Calculated properties

Q: What does DFT (PBE) give for PbSnSTe [R3m] (-1.2% (112̄0) biaxial strain)?
A: The lattice constant a is 4.350 Å, the lattice constant c is 21.32 Å, the density is 6.852 g/cm³, the mean distance to the nearest neighbour is 2.937 Å, the shortest distance from S to its first shell of neighbours is 2.833 Å and the strain normal to the (11-20) plane is 0.930 %.

Task: estimate the PET-OMAD-S (machine-learned potential) result for a two-dimensional (2D) nanosheet of WTe₂ (tungsten telluride) (uniaxially strained by -1.5% along a shortest lattice vector).
Answer: energy relative to the unstrained cell 2.297 meV/atom and uniaxial stress, positive in tension -1.451 N/m

Q: What does MACE-MPA-0 (machine-learned potential) give for the Y-Fe-Ni compound Y₂Fe₅Ni₅ [Amm2] (+3% biaxial (001) strain at constant perpendicular cell length)?
A: The energy relative to the unstrained cell is 22.76 meV/atom and the mean in-plane stress, positive in tension is 7.892 GPa.

Task: estimate the DFT (PBEsol) result for Ag [R3̄m] (uniaxial strain ∥ [11̄00]: +3%).
Answer: volume 16.8 Å³ per atom
As measured, unstrained Ag (Fm-3m) has a volume of 17.05 Å³/atom (293 K, diffraction).

Task: estimate the PBE+D3(BJ) result for ZrPCl [P3m1] (+2.4% biaxial strain in the (0001) plane).
Answer: strain normal to the (0001) plane -1.104 %

Q: What does DFT (PBEsol) give for K₂MgFeF₆ (potassium magnesium iron fluoride) [C2/m]?
A: The net moment is 0.40 μB per atom.

Q: What does DFT (LDA) give for B₃PAsSb [P3m1]?
A: The energy of formation is 0.08 eV per atom.

Task: estimate the RPBE result for LaTiBiO6 [P312].
Answer: calculated band gap 1.76 eV